TiZrHfN₃ in C2, monoclinic; MACE-MPA-0 (machine-learned potential); volume 11.3 Å³/atom
Ba2YTaO6 in Fm-3m; GW (G0W0 from PBEsol); computed smallest direct gap 4.902 eV [experiment: band gap = 4.6 eV (powder, diffuse reflectance)]
ordered Ga₄Sn₀.₅Ge₀.₅O₈ in P1̄, triclinic; PBEsol; electron effective mass 0.26 m_e
AlRbPBr in Cc, monoclinic; r2SCAN (remark: doubtful); hole mass (harmonic mean over directions) 2.236 m_e
ordered Hf₀.₅Zr₀.₅GeO₄ in I4̄m2, tetragonal, in the HfZrSi₂O₈ lattice; PBEsol; mean distance to the nearest neighbour 1.767 Å; mean distance from the Ge site to its 4 nearest neighbours 1.707 Å
GaAlNSb in Pmm2; PBE; formation energy -0.13 eV/atom
VWS₂Te₂ in P6̄m2, hexagonal; PBE; magnetic moment 0.16 μB/atom
gallium phosphide, uniaxial [110] strain of +2%, laterally clamped; r2SCAN (remark: without LO-TO splitting); highest zone-center phonon 358 cm-1 [experiment: unstrained GaP (zincblende, F-43m): highest zone-centre phonon = 365 cm⁻¹ (quoted experimental phonon frequency)]
spinel Sn3N4 in Fd-3m; PET-OMat-S (machine-learned potential); energy relative to the P63/m structure -103.3 meV/atom
TaScSbP in P6̄m2, hexagonal, ε_[11̄00] = -1.2%, uniaxial; PET-OMat-S (machine-learned potential); volume 19.9 Å³/atom
TaSi₅C₆ in R3, rhombohedral; rev-vdW-DF2; computed band gap 0.00 eV
calcium digermanide in P3̄m1, trigonal; PBEsol (remark: without LO-TO splitting); highest zone-center phonon 237 cm-1
BaSrZr2O6 in P4/mmm; r2SCAN; electron effective mass 0.51 m_e
TiPbO₂S in Amm2, orthorhombic, external pressure of 12 GPa; PBE; volume 14.5 Å³/atom
Zn₆SeTe₅ in P3m1, trigonal; LDA; hole mass (harmonic mean over directions) 0.194 m_e
WNbGeSi₃ in Cm, monoclinic; PBE; volume 14.7 Å³/atom
AlBaBO₃F₂ in P6̄2c, hexagonal, ε_[0001] = +1.5%, uniaxial; PBEsol; energy relative to the unstrained cell 0.134 meV/atom; uniaxial stress, positive in tension 1.213 GPa
ordered Hf₀.₅Ti₀.₅O₂ in Pc, monoclinic, -0.8% (001) biaxial strain; PBEsol (remark: without LO-TO splitting); highest zone-center phonon 781 cm-1
ruthenium; EAM (force field); energy relative to the fcc structure -152.2 meV/atom
PbHfO3 in Amm2, +1.2% biaxial strain in the (100) plane; r2SCAN; lattice constant a 4.078 Å; lattice constant b 5.898 Å; lattice constant c 5.996 Å; density 9.988 g/cm³; mean distance to the nearest neighbour 2.101 Å; shortest distance from O to its first shell of neighbours 2.020 Å
Sn₂In₂Ag in I4/mmm, tetragonal, ε_[110] = +1%, uniaxial; LDA; computed band gap 0.00 eV
MnBi2Te4, sheet; SCAN; ionization potential 4.83 eV
tantalum diselenide in Pa3̄, cubic; LDA; volume 20.5 Å³/atom [experiment: TaSe2 (P63/mmc): volume = 21.67 Å³/atom (diffraction)]
white tin (tin), -1% (001) biaxial strain; PBEsol; lowest optical phonon at the zone centre (negative if imaginary) 45.13 cm⁻¹